crystal, space group, system, functional, remark, calculated smallest direct gap [eV], observed
cubic caesium lead bromide, "Pm-3m, no. 221", applied [001]–[110] shear of +1.8%, HSE06@PBE, -, 1.949, -
tetragonal BiLiSe2, "P4mm, no. 99", -, DFT-HSE06, "doubtful: the step to a band edge, which was taken from another method's bands, may not hold here", 0.682, -
monoclinic In6Te2Se3S, "Cm, no. 8", "(010) biaxial strain, ε = -1.5%", PBE+D3, -, 0.306, -
cubic silver monoiodide, "Fm-3m, no. 225", "(001) biaxial strain, ε = +1.6%", HSE06@PBE, -, 3.465, unstrained AgI (P63mc): band gap = 2.8 eV
monoclinic ordered Sn0.5Si0.5O2, "P2, no. 3", -, DFT-r2SCAN, -, 3.360, -
MoSSe, -, "two-dimensional crystal, +2% equibiaxial in-plane strain", DFT-r2SCAN, -, 1.450, -
tetragonal SnHfSr2O6, "I4/m, no. 87", at a pressure of 6 GPa, DFT-r2SCAN, -, 5.357, -
monoclinic AlGaInSb3, "Cm, no. 8", relaxed from Cm polymorph 2, HSE06@PBE, -, 0.942, -